{"formula": "Au2Ni7", "sg": "P-31m, No. 162", "xc": "r2SCAN", "magnetisation [T]": 0.54, "spin polarisation at Fermi level [%]": -76}
{"formula": "Pr2SiO4Te", "sg": "P2_1/c, No. 14", "xc": "r2SCAN", "mean Bader basin volume (Pr) [Å³]": 18.5, "mean Bader basin volume (Si) [Å³]": 2.7, "mean Bader basin volume (O) [Å³]": 14.4, "mean Bader basin volume (Te) [Å³]": 44.6}
{"formula": "Ru2La2Ge", "sg": "C2/c, No. 15", "xc": "r2SCAN", "elastic constant (C11) [GPa]": 151, "elastic constant (C12) [GPa]": 86.8, "elastic constant (C13) [GPa]": 88.4, "elastic constant (C22) [GPa]": 95.0, "elastic constant (C23) [GPa]": 77.9, "elastic constant (C33) [GPa]": 138}
{"formula": "C6H4Cl4GaNSTe", "sg": "P-1, No. 2", "xc": "r²SCAN+rVV10", "volume [Å³/atom]": 17, "observed": "volume 17.83 Å³/atom (290 K, diffraction)"}